DFT results

Co4Fe3Ni4Pt (Pmm2) by SevenNet-0 (machine-learned potential) -> average volume per atom 11.4 Å³/atom
HfO6SnSr2 (P4/mmm), at a pressure of 3 GPa by PET-MAD-S 1.6 (machine-learned potential) -> average volume per atom 13.4 Å³/atom
NTa (I4_1md), under biaxial strain of -1.5% in the (110) plane by DFT-r2SCAN -> average volume per atom 10.5 Å³/atom [observed: unstrained NTa (P6/mmm): volume 11.31 Å³/atom (diffraction)]
SiGe (P-6m2), -0.8% biaxial strain in the (0001) plane by DFT-PBE -> average volume per atom 21.7 Å³/atom
CoPtSi4 (R-3m) by SevenNet-l3i5 (machine-learned potential) -> average volume per atom 14.2 Å³/atom
AgAuPd6Sn4 (C2/m), under biaxial strain of -2% in the (001) plane by DFT-PBEsol -> average volume per atom 16.8 Å³/atom
La2MoSbSe2 (P-4m2), at a pressure of 3 GPa by DFT-PBE -> average volume per atom 25.5 Å³/atom
Al5N6Y (P-3m1), at a pressure of 12 GPa by rev-vdW-DF2 -> average volume per atom 9.0 Å³/atom